- CaRu2C2 (I4/mmm): DFT-r2SCAN formation energy 0.03 eV/atom
- CsRbAg6S4 (C2/m): DFT-HSE06 formation energy -0.53 eV/atom
- Zr2Al3 (Fdd2): DFT-HSE06 (remark: doubtful: it includes the strain energy of another functional's geometry) formation energy -0.60 eV/atom [lab value: formation enthalpy = -298 kJ/mol (orthorhombic Al3Zr2 type (oF40), 298 K, solution calorimetry in liquid Al)]
- CsRbInBr5 (Pmmm): PET-MAD-S 1.6 (machine-learned potential) formation energy -1.67 eV/atom
- AuBi2F12 (P-1), ultrathin sheet, 1 layer: HSE06+D3(BJ) (remark: doubtful: it includes the strain energy of another functional's geometry) formation energy -1.45 eV/atom
- Au4SiO4 (P42/n): r²SCAN+D3(BJ) (remark: doubtful: it includes the strain energy of another functional's geometry) formation energy -0.78 eV/atom
- ordered AgCl0.5Br0.5 (I-42d): PET-MAD-S 1.6 (machine-learned potential) formation energy -0.55 eV/atom
- ordered Si0.25Ge0.75S (Cm): r²SCAN+D3(BJ)-ATM (remark: doubtful: it includes the strain energy of another functional's geometry) formation energy -0.38 eV/atom
- ordered Sn0.5Ge0.5Te (Cm): SevenNet-l3i5 (machine-learned potential) formation energy -0.19 eV/atom
- CdIn4Sb4S (R3m): DFT-PBEsol formation energy -0.15 eV/atom
- MgSc2SnSi (Pmc21): PET-OMat-S (machine-learned potential) formation energy -0.55 eV/atom
- HfVS2Se2 (C2/m), ultrathin sheet, 1 layer: HSE06+D3(BJ) (remark: doubtful: it includes the strain energy of another functional's geometry) formation energy -1.15 eV/atom
- HfSeTe (P-3m1): r²SCAN+rVV10 (remark: doubtful: it includes the strain energy of another functional's geometry) formation energy -1.26 eV/atom
- Cd4Te2SSe (Cm): PBEsol+D3(BJ) formation energy -0.37 eV/atom
- Nb2MoGe6 (C222): DFT (LDA) (remark: doubtful: it includes the strain energy of another functional's geometry) formation energy -0.32 eV/atom
- TaRhNiZn (I-4m2): r²SCAN-L (remark: doubtful: it includes the strain energy of another functional's geometry) formation energy -0.39 eV/atom